According to HSE06@PBE, a sheet of WSSe has a theoretical minimum direct band gap of 2.416 eV.

According to HSE06+D3(BJ)-ATM, NbO$_5$V (Cm) has a theoretical energy gap of 3.25 eV.

According to MACE-MPA-0 (machine-learned potential), Al$_2$TiW (Pmmm) has a lowest q = 0 optical phonon frequency ν$_{opt}$ (minus sign if imaginary) of 71.50 cm-1.

Experiment gives NbP (non-centrosymmetric body-centred tetragonal (NbAs type), I41md) a highest zone-centre phonon of 389.2 cm⁻¹ (single crystal, 300 K, polarized micro-Raman). According to PW91, niobium phosphide (P$\bar{6}$m2) (remark: without LO-TO splitting) has a top zone-centre optical mode of 359 cm-1.

According to PBEsol, Al$_6$GaN$_7$ (R3m) (-1.5% biaxial strain in the (0001) plane) has a strain along the (0001) plane normal of 0.581 %.

According to r2SCAN+rVV10, PZT 50/50 (Pmm2) (started as Pmm2) has a theoretical energy gap of 2.68 eV.

According to PBE, CsNaF2 (R-3m) has a static relative permittivity of 11.4.

At the PBEsol level, vacancy-ordered double perovskite cesium hexachlorotellurate (Fm$\bar{3}$m) shows an electron effective mass m* of 0.62 mₑ.

According to PBEsol, NbW (Cmmm) (at 12 GPa) has a DOS within ~0.2 eV of E$_F$ of 0.563 states/eV per atom.

According to PBE, SeTe$_3$W$_2$ (P$\bar{6}$m2) (P3m1 order with 0% unlike pairs) (remark: doubtful: it includes the strain energy of another functional's geometry) has a ΔH$_f$ of -0.13 eV atom⁻¹.

At the PET-MAD-S 1.6+D3(BJ) (machine-learned potential) level, AgAlCl$_6$K$_2$ (Fm$\bar{3}$m) (-0.8% biaxial strain in the (001) plane) shows a strain energy E$_s$ of 0.685 meV/atom and a mean in-plane stress σ$_∥$ (positive = tensile) of -0.576 GPa.

According to PBE, Cd$_2$F$_8$NiZn (Immm) has a magnetic moment per atom of 0.17 Bohr magnetons per atom.

According to PBE, Ge$_2$HfNbSi$_2$ (C2) (-1% uniaxial strain along [010]) has a volume of 16.2 Å^3/atom.

At the LDA level, GeN$_4$Si$_2$ (R3m) (+2.4% biaxial strain in the (11-20) plane) shows a strain along the (11$\bar{2}$0) plane normal of -0.777 %.

According to PBEsol, Al$_3$CuNiPt (P3m1) has a volume of 13.0 Å^3/atom.

At the LDA level, MoPt$_5$ (Cm) (+2% biaxial strain in the (001) plane) shows a DOS within ~0.2 eV of E$_F$ of 0.945 states/eV per atom, a strain energy E$_s$ of 11.32 meV/atom and a mean in-plane stress σ$_∥$ (positive = tensile) of 5.973 GPa.

At the PBE level, ζ′-Au$_5$Sn (-1.5% uniaxial strain along [1-100]) shows a ⟨ε$_⊥$⟩ of 0.642 %.

According to PET-MAD-S 1.6 (machine-learned potential), D022 zirconium trialuminide (I4/mmm) has a lowest q = 0 optical phonon frequency ν$_{opt}$ (minus sign if imaginary) of 120.2 cm-1.

According to PBE, δ-molybdenum mononitride (P6$_3$mc) (-2% uniaxial strain along [0001]) (remark: doubtful) has a strain energy E$_s$ of 7.804 meV/atom.

According to PET-MAD-S 1.6 (machine-learned potential), C$_9$Si$_3$Sn$_4$ (P3m1) has a ΔH$_f$ of 0.91 eV atom⁻¹.

According to WC, InN$_6$Sc$_5$ (P2/m) has a theoretical minimum direct band gap of 0.460 eV.

At the GW (G0W0 from PBE) level, HfPtS$_2$Se$_2$ (P2/m) (+3.38% shear strain between [001] and [010]) shows a theoretical energy gap of 1.11 eV.

At the mBJ level, BiO$_6$Sr$_2$Ta (Pmm2) (on the lattice of Ba2BiTaO6) shows a theoretical minimum direct band gap of 3.099 eV.

According to WC, AlN$_2$Sc (R$\bar{3}$m) has a ΔH$_f$ of -1.64 eV atom⁻¹.

According to r2SCAN, Bi$_2$CrMn (Pnnm) (remark: doubtful: it includes the strain energy of another functional's geometry) has a ΔH$_f$ of 0.10 eV atom⁻¹.

According to PET-OMat-S (machine-learned potential), Be$_3$HgS$_3$Se (P3m1) has a lowest q = 0 optical phonon frequency ν$_{opt}$ (minus sign if imaginary) of 32.87 cm-1.

At the rev-vdW-DF2 level, Cd$_2$F$_6$Zn (Immm) (at 3 GPa) shows a maximum distance from F to its first-shell neighbors of 2.830 Å and a (V − V$_0$)/V$_0$ of -2.577 %.

According to LDA, PbSnPBi (R3m) has a theoretical energy gap of 0.00 eV.

According to rev-vdW-DF2, AsCdClPb (P3m1) has a ρ of 6.497 g cm⁻³, a mean nearest-neighbour distance of 2.873 Å, a lattice parameter a of 3.569 Å, a lattice parameter c of 19.92 Å and a mean bond length between the As site and its 3 nearest neighbours of 2.523 Å.

At the PBEsol level, hexagonal close-packed aluminum shows a DOS within ~0.2 eV of E$_F$ of 0.410 states/eV per atom and an average band velocity magnitude at E$_F$ of 15.03 10⁵ m/s.

At the PBEsol+D3(BJ) level, AsCa$_2$Rb$_2$Sb (P4mm) (remark: doubtful) shows a hole effective mass (harmonic mean over directions) of 1.031 mₑ.

According to PBEsol, Ba2CaMoO6 (Fm-3m) has a static relative permittivity of 40.2.